Lattice constant a: calculated and measured

C12H12CrO6 (R3): calculated: r2SCAN+D3(BJ) 12.35 Å | experiment: 12.698 Å (293 K, diffraction)
O3-NaNiO2 (R-3m): calculated: DFT-PBEsol 2.953 Å; DFT-r2SCAN 2.945 Å | experiment: 2.96 Å (rhombohedral high-temperature form, CsCl2I type, high-temperature form, stable above about 220 C, X-ray diffraction)
3R-MoSe2: calculated: rev-vdW-DF2 3.307 Å; r2SCAN+D3(BJ) 3.305 Å; PBE+D3(BJ) 3.284 Å; HSE06+D3 3.266 Å; r2SCAN+rVV10 3.308 Å | experiment: 3.292 Å (3-layer polytype, powder)
tetragonal TlS (I4/mcm): calculated: DFT (LDA) 7.582 Å; DFT-PBE 7.999 Å; RPBE 8.294 Å; DFT-HSE06 7.936 Å; PBE0 7.934 Å | experiment: 7.77 Å; 7.79 Å (powder X-ray diffraction at room temperature)
D024 HfPt3 (P63/mmc): calculated: DFT-r2SCAN 5.667 Å | experiment: 5.636 Å (DO24)
lacunar spinel GaTa4Se8: calculated: DFT-r2SCAN 10.45 Å; DFT-PBEsol 10.34 Å | experiment: 10.358 Å (293 K, diffraction); 10.364 Å (single crystal, 90 K, single-crystal X-ray diffraction); 10.385 Å (cubic lacunar spinel, polycrystal, 298 K, X-ray diffraction); 10.37 Å (quoted from Ben Yaich et al.)
LaOBr (P4/nmm): calculated: optB86b-vdW 4.138 Å; r2SCAN+D3 4.144 Å; DFT-r2SCAN 4.141 Å; DFT (LDA) 4.083 Å; PBE0 4.082 Å | experiment: 4.159 Å; 4.14 Å (PbFCl type); 4.162 Å (tetragonal layered, powder XRD); 4.145 Å (PbFCl type)
HgF2 (Fm-3m): calculated: DFT (LDA) 5.453 Å; DFT-PBEsol 5.546 Å; DFT-HSE06 5.565 Å; SCAN 5.537 Å; DFT-r2SCAN 5.552 Å | experiment: 5.54 Å (fluorite type); 5.55 Å (fluorite type (C1))
bixbyite In2O3: calculated: DFT-PBEsol 10.16 Å; DFT-HSE06 10.12 Å; DFT-PBE 10.3 Å; PBE0 10.14 Å; DFT (LDA) 10.06 Å | experiment: 10.117 Å (bixbyite); 10.118 Å (bulk); 10.14 Å (cubic); 10.1 Å (cubic, 300 K)
Zr3Si2 (P4/mbm): calculated: DFT-PBE 7.111 Å; DFT-r2SCAN 7.104 Å | experiment: 7.082 Å (U3Si2 type); 7.09 Å (powder, Debye-Scherrer X-ray diffraction); 7.081 Å (U3Si2 type)
CsDyS2 (R-3m): calculated: DFT-PBEsol 4.035 Å | experiment: 4.058 Å
Ce2In (P63/mmc): calculated: DFT-PBEsol 5.373 Å | experiment: 5.562 Å (powder)